1. ZrMo2O8 (P-3m1), sheet, 1 layer: r2SCAN+D3(BJ) energy of formation -2.5 eV per atom
2. AuSb2 (gold diantimonide) (Pa-3, no. 205), (001) surface plane, t_film = 13.3 Å: DFT (r2SCAN) density of states within about 0.2 eV of the Fermi level 0.354 states/eV per atom
3. YInN2 (I41/amd): DFT (LDA) calculated smallest direct gap 1.206 eV
4. ordered Ge0.25Si0.75O2 (Cmmm, no. 65), neutral F interstitial, 24-atom simulation cell: DFT (LDA) net spin moment of the cell 1 μB, largest spin moment on one atom 0.604 μB
5. Mg (magnesium metal), (10-11)-oriented film, ~11 Å thick: PBE+D3(BJ) calculated band gap 0.0 eV
6. CGe3 (P3m1, no. 156), (11-20) surface plane, t_film = 3.6 Å: DFT (LDA) mean distance to the nearest neighbour 2.048 Å, distance between the film's outermost nuclei 2.942 Å, shortest distance between two atoms 1.831 Å
7. In3Ga2AlP6 (P3m1), Hg substituting for Ga (site 1 of 2), 1 in 6: revPBE+D3(BJ) (remark: doubtful) net spin moment of the cell 0.326 μB, largest spin moment on one atom 0.082 μB
8. GeSi5W3 (Fmm2, no. 42), (010) surface plane, t_film = 6.8 Å: MACE-MPA-0 (machine-learned potential) surface energy 2.0 J/m²
9. β-brass (CuZn) (Pm-3m), (110) surface, 12.3 Å film: DFT-PBEsol calculated band gap 0.0 eV [measured: bulk CuZn (Pm-3m): band gap = 0 eV (metallic, no gap)]
10. Al5P3N2 (R3m), (11-20) surface, 5.4 Å film: DFT-PBE calculated band gap 0.7 eV
11. MoSSe (P63mc): r2SCAN+rVV10 hole mass (harmonic mean over directions) 0.744 m_e
12. PtS3SeSn, 2D form: HSE06@PBE ionization potential 6.2 eV
13. delafossite copper indium oxide (R-3m, no. 166): HSE03 calculated smallest direct gap 2.199 eV
14. ordered W0.5Mo0.5O3 (Pm, no. 6), 2D form, 2-layer slab: LAK (remark: doubtful) ionization potential 7.8 eV
15. O6PbSrTi2 (Fm-3m, no. 225): DFT-PBEsol (remark: doubtful: it includes the strain energy of another functional's geometry) energy of mixing from SrTiO3 and PbTiO3 in the Pm-3m structure -0.609 meV/atom
16. Al4Mg (C2/m, no. 12), (001) surface plane, t_film = 12.5 Å: DFT-PBEsol work function 4.4 eV
17. HfGeO4 (hafnium germanate) (Cmmm, no. 65), (100) surface plane, t_film = 13.0 Å: DFT-PBEsol ionization potential 7.9 eV
18. lautite (AsCuS) (Pnma, no. 62): WC density of states within about 0.4 eV of the Fermi level 0.101 states/eV per atom
19. half-Heusler HfNiSi: hybrid DFT (HSE06) calculated smallest direct gap 1.593 eV
20. Nb6AsP5 (Imm2), (010) surface, 10.0 Å film: DFT-PBEsol calculated band gap 0.0 eV
21. AlBNP (P3m1, no. 156), neutral B vacancy, 36-atom simulation cell: PBE+D3(BJ) (remark: doubtful) net spin moment of the cell 0.295 μB, largest spin moment on one atom 0.014 μB
22. CuMg2 (Fddd, no. 70), (010) surface plane, t_film = 4.5 Å: DFT (r2SCAN) (remark: doubtful) density of states within about 0.2 eV of the Fermi level 0.499 states/eV per atom
23. Cl2FeH4O2 (C2/m, no. 12): DFT-PBE lattice constant a 7.956 Å, lattice constant b 8.401 Å, lattice constant c 3.723 Å, β of the conventional cell 105.0 ° [measured: a = 7.352, b = 8.561, c = 3.637 Å (298 K, X-ray powder diffraction, on the paper's own axes)]
24. CdHgSSe (R3m), (11-20) surface, 4.3 Å film: DFT (r2SCAN) electron affinity 4.0 eV